crystal; space group; case; functional; volume per atom [Å^3/atom]; lab value
Bi1 O6 Pb2 Sc1; P4/mmm, no. 123; at 6 GPa; CHGNet 0.3.0 (machine-learned potential); 14.3; -
BaI2; P-3m1; -; DFT-LDA; 47.3; BaI2 (Pnma): volume 42.18 Å³/atom (diffraction)
Bi2 O6 Pb1 Zr1; Pmm2, no. 25; -; GGA-PBEsol; 17.2; -
CdHgTe2; Pmc21; +2.4% uniaxial strain along [100]; AM05; 35.4; -
CoNi3Si8; C2/m; -1% biaxial strain in the (100) plane; GFN1-xTB (tight binding); 14.4; -
Ca1 Mn1 O6 Sr1 Ti1; Pmmm, no. 47; -1.5% biaxial strain in the (001) plane; PET-OMat-S (machine-learned potential); 11.3; -
Pd1 Si4 Ti2 Zr1; Pm, no. 6; -1.5% uniaxial strain along [010]; GGA-PBEsol; 15.4; -
rock-salt LiH; -; -3% uniaxial strain along [110]; DFT-LDA; 7.5; unstrained LiH (Fm-3m): volume 8.45 Å³/atom (diffraction)
Zn5HgSe6; P3m1; -; Stillinger-Weber (force field); 23.6; -
C1 Pb2; Imm2, no. 44; at 4 GPa; LAK; 25.0; -
siderite (FeCO3); R-3c; -0.8% biaxial strain in the (0001) plane; GGA-PBEsol; 9.3; unstrained FeCO3 (R-3c): volume 9.75 Å³/atom (diffraction)
ordered NiGe₀.₂₅Si₀.₇₅; R3, no. 146; +3% biaxial strain in the (0001) plane; MACE-MPA-0 (machine-learned potential); 12.0; -
Sb2S3; C2/m; +3% biaxial strain in the (001) plane; MACE-MPA-0+D3(BJ) (machine-learned potential); 24.7; unstrained Sb2S3 (Pnma): volume 24.41 Å³/atom (diffraction)
Co1 Na2 O4 Sn1; C2/m, no. 12; -1% biaxial strain in the (001) plane; GGA-PBE; 11.6; -
C2 N3 Nb3 Zr2; I4mm, no. 107; -; r²SCAN; 11.7; -
Al3 As1 P1 Sb1; P3m1, no. 156; -4.5% biaxial strain in the (0001) plane; GGA-PBEsol; 22.4; -
C1 Ge1 Si2; Pm, no. 6; -0.75% biaxial strain in the (001) plane; PET-MAD-S 1.6 (machine-learned potential); 14.6; -
Lu1 Ni4 O7 Sr1; Cmc2₁, no. 36; -; PBE+U; 13.1; -
Mo1 Si8 V1 W2; P2/m, no. 10; -; PET-MAD-S 1.6 (machine-learned potential); 13.1; -
ordered Cd₀.₅Zn₀.₅S; P6₃mc, no. 186; -2% biaxial strain in the (10-10) plane; DFT-LDA; 21.1; -
N7 Ti6 Zr1; C2/m, no. 12; +0.8% biaxial strain in the (001) plane; r²SCAN; 10.0; -
ordered Ba₀.₅Sr₀.₅ZrTe₃; P-6m2, no. 187; -; SevenNet-0 (machine-learned potential); 33.8; -
B20 MnSi; P2₁3, no. 198; -1.6% uniaxial strain along [111]; DFT-LDA; 10.8; unstrained MnSi (P213): volume 11.82 Å³/atom (diffraction)
Cu2 Ni1 O3; P4₂/mmc, no. 131; -; GGA-PBE; 10.9; -
SrAl2ZrO6; I-42m; -; r²SCAN; 10.1; -
ordered NiGe₀.₅Si₀.₅; Pmc2₁, no. 26; +3% uniaxial strain along [100]; r²SCAN; 12.7; -
Cu5 W1; P6₃22, no. 182; at 3 GPa; WC; 12.1; -
B2 Ga3 P3 Sb2; R3m, no. 160; at 2 GPa; PET-OMAD-S (machine-learned potential); 18.7; -
TiRuO3; R3c; -1% uniaxial strain along [0001]; GGA-PBEsol; 10.0; -
S2 Se2 Sn1 Zr1; P3m1, no. 156; -; PET-MAD-S 1.6+D3(BJ) (machine-learned potential); 24.3; -
Ca5 O6 Zn1; P2/m, no. 10; -; rigid-ion Morse (force field); 12.9; -
C1 Si1 V2; Pmmn, no. 59; at 3 GPa; GGA-PBE; 11.7; -